DFT results

Calculations on LaPt2B (space group No. 180) with r²SCAN yield a density of states within about 0.4 eV of the Fermi level of 0.296 states/eV per atom.
With PBE, we obtain for MnFeNi4Pd2 (space group No. 115) a volume of 12.6 Å³/atom.
With PET-OMAD-S+D3(BJ) (machine-learned potential), we obtain for Cs2Au2I3Cl3 (space group No. 42) an energy of formation of -1.06 eV/atom.
Calculations on ordered MoS0.25Se1.75 (space group No. 6) (ε_biax = +3% in the (001) plane) with PBE+D3(BJ) yield a volume of 20.4 Å³/atom.
Calculations on BaSrZrTiO6 (space group No. 25) (uniaxial strain ε = -1.6% along [001]) with LAK yield a mean electron mass of 0.70 m_e.
With PBE, we obtain for Cu3AsSe4 (space group I-42m) (+3% uniaxial strain along [100], other dimensions held) a density of states within about 0.2 eV of the Fermi level of 0.432 states/eV per atom, an energy relative to the unstrained cell of 4.849 meV/atom and a uniaxial stress, positive in tension of 2.328 GPa.
With r²SCAN, we obtain for Li2O (space group Fm-3m) a calculated smallest direct gap of 6.355 eV.
With rev-vdW-DF2, we obtain for ordered W0.25Mo0.75Te2 (space group No. 44) (uniaxial ε_[010] = +2.4%, ε_⊥ = 0) a calculated smallest direct gap of 0.928 eV.
Calculations on NaInBr4 (space group No. 166) with PBE yield a hole mass (harmonic mean over directions) of 2.209 m_e.
Calculations on PbGe (space group No. 216) with PBE yield a density of states within about 0.2 eV of the Fermi level of 0.187 states/eV per atom and a mean Fermi velocity of 7.899 10⁵ m/s.
With HSE06@PBE, we obtain for sinoite (Si2N2O) (ε_biax = -2% in the (001) plane) a calculated smallest direct gap of 6.837 eV.
Calculations on wurtzite ZnSe (space group P63mc) with LDA yield a calculated band gap of 1.40 eV. When it is measured, the band gap is 2.8 eV (wurtzite).
With MACE-MPA-0+D3(BJ) (machine-learned potential), we obtain for Rb3NbTe4 (space group No. 121) an energy of formation of -0.58 eV/atom.
With r²SCAN+D3(BJ)-ATM, we obtain for Sc7InN8 (space group C2/m) (-1% biaxial strain in the (010) plane) a mean electron mass of 0.31 m_e.
Calculations on ZrCu2Au (space group No. 225) with PBE+SOC yield a density of states within about 0.2 eV of the Fermi level of 0.598 states/eV per atom and a mean Fermi velocity of 4.306 10⁵ m/s.
With PBEsol, we obtain for ordered Hf0.25Ti0.75O2 (space group No. 65) a volume of 10.9 Å³/atom.
With PBE, we obtain for Al2In2BiAs2Sb (space group No. 25) a density of 5.223 g/cm³, a mean distance to the nearest neighbour of 2.632 Å, a lattice constant a of 4.433 Å, a lattice constant b of 8.744 Å, a lattice constant c of 6.267 Å and a mean distance from the Bi site to its 4 nearest neighbours of 2.811 Å.
Calculations on SrAl2NbO6 (space group No. 155) with PBE yield an energy of formation of -2.62 eV/atom.
With r²SCAN, we obtain for ordered Ba0.5Sr0.5O (space group No. 123) a volume of 19.7 Å³/atom.
With PBE, we obtain for body-centered cubic W a volume of 16.1 Å³/atom. When it is measured, the volume is 15.85 Å³/atom (298 K, diffraction).
Calculations on La3Fe7Pt2 (space group R-3m) with PBE yield a largest spin moment on one atom of 2.380 μB.
Calculations on AlBN2 (space group C2/m) with rVV10 yield a lattice constant a of 13.82 Å, a lattice constant b of 2.770 Å, a lattice constant c of 5.014 Å, a density of 2.377 g/cm³, a mean distance to the nearest neighbour of 1.541 Å and a β of the conventional cell of 106.6 °.
With TPSS, we obtain for HfTaSi2 (space group No. 166) a density of states within about 0.2 eV of the Fermi level of 0.534 states/eV per atom and a mean Fermi velocity of 4.689 10⁵ m/s.
With PBE, we obtain for In4GaNAs4 (space group No. 107) a calculated band gap of 0.00 eV.